Simulation summary

the Pb5S2Se2Te (11-20) surface (R-3m) (film thickness 6.5 Å) was studied in HSE03 (remark: doubtful: the step to a band edge, which was taken from another method's bands, may not hold here), where its calculated energy band gap equals 0.00 eV.
the MgZnSe2 (11-20) surface (P3m1) (film thickness 4.1 Å) was studied in PBE, where its ionization potential (IP) equals 6.09 eV.
Within PBE, the (001) surface of YNbO4 (P2/c) (10.5 Å film) is found to have an E_vac − E_CBM of 3.82 eV.
the Al3PAs2 (11-20) surface (P3m1) (film thickness 8.0 Å) was studied in optB88-vdW, where its calculated minimum vertical band gap equals 1.525 eV.
Within LDA, face-centered cubic cobalt is found to have a magnetic moment per atom of 1.58 Bohr magnetons per atom. As measured, it has a saturation moment per atom of 1.7 μB (close-packed cubic).
The (100) surface of GaPSe4 (I-4) (6.0 Å film) was studied in HSE06@PBE, where its calculated energy band gap equals 2.48 eV.
A neutral F interstitial in MoSiC2 (P-4m2) (under +1% of biaxial strain in the (001) plane (on the ordered crystal's own axes), 32-atom cell, from the pure elements) was studied in PET-MAD-S 1.6 (machine-learned potential), where its E_f equals -0.67 eV.
A neutral C vacancy (site 1 of 4) in Ta7NbC8 (C2/m) (32-atom cell, from the pure elements) was studied in PBE, where its E_f equals 0.43 eV.
A neutral Cd vacancy defect in PdCd3 (Pm-3m) (32-site supercell) was studied in PBEsol, where its electronic density of states near the Fermi level (within about 0.4 eV) equals 0.334 states/eV per atom.
Within PBEsol, GeSn5N8 (Pm) is found to have a density of 5.910 g/cc, a mean nearest-neighbour distance of 1.978 Å, a lattice parameter a of 8.563 Å, a cell length b of 3.370 Å, a cell length c of 8.679 Å and an angle β between the conventional lattice vectors a and c of 119.2 °.
Within PBE+D3(BJ), LiAg2Cd (P4/mmm) (remark: doubtful: it includes the strain energy of another functional's geometry) is found to have a ΔHf of -0.17 eV atom⁻¹.
Within PBE, zinc-blende germanium carbide (F-43m) is found to have an ε(0) of 11.2.
the BaZnAsF (100) surface (P4/nmm) (film thickness 8.4 Å) was studied in HSE06@PBE, where its E_vac − E_CBM equals 2.32 eV.
Within optB88-vdW, a sheet of NbSnPtSe6 is found to have a ΔHf of -0.35 eV atom⁻¹.
germanium was studied in PBE, where its mean atomic volume equals 23.9 Å^3/atom. Measurements on it find a volume of 22.63 Å³/atom (diffraction).
Within PBE, the (110) surface of zinc-blende GaN (F-43m) (8.0 Å film) is found to have a calculated minimum vertical band gap of 1.530 eV. Experiment gives bulk GaN (zincblende, F-43m) a band gap of 3.28 eV.
Within PBEsol, neutral H at an interstitial site in ytterbium (Fm-3m) (27-site supercell) (remark: doubtful; 4f moments left out) is found to have a total spin moment per cell of 0.013 μ_B and a maximum local spin moment of 0.000 μ_B.
Within HSE06@PBE, Ge7Si3 (Cm) is found to have a calculated largest gap near EF of 0.993 eV and a calculated occupied-unoccupied gap of 0.993 eV.
Within r2SCAN, a B substitutional on Al in γ-titanium aluminide (12.5% B doping) is found to have an electronic density of states near the Fermi level (within about 0.4 eV) of 0.730 states/eV per atom.
Within PBE, a (111)-oriented film of lithium telluride (roughly 11 Å in thickness, outermost Li sites occupied by Cu) is found to have an E_vac − E_CBM of 4.06 eV.
Within PBEsol, CsKAgInBr6 (F-43m) (remark: doubtful: the cell and its end members may not have kept one structure) is found to have a Cs2AgInBr6–K2AgInBr6 mixing energy (Fm-3m endmembers as reference) of 0.430 meV per atom.
the Mg3Zn2O5 (110) surface (I4/mmm) (film thickness 4.2 Å) was studied in r²SCAN+D3(BJ)-ATM, where its ionization potential (IP) equals 5.14 eV.
ZrTiN2 (P4/mmm) was studied in PBEsol, where its electronic density of states near the Fermi level (within about 0.4 eV) equals 0.409 states/eV per atom.
WIrO4 (P21/c) was studied in PBE, where its bulk elastic modulus equals 242 GPa.